Q: What does BEEF-vdW give for rhombohedral CsYTe3O8 [R-3]?
A: The calculated minimum direct band gap is 3.56 eV.

Task: estimate the DFT (PBE) result for γ-Ge3N4.
Answer: isotropic shear modulus 158 GPa, isotropic Young's modulus 379 GPa, isotropic transverse contraction ratio 0.203, elastic constant C11 347 GPa, elastic constant C12 145 GPa and elastic constant C13 145 GPa
Measurements on it find a shear modulus of 188 GPa (laser ultrasonics).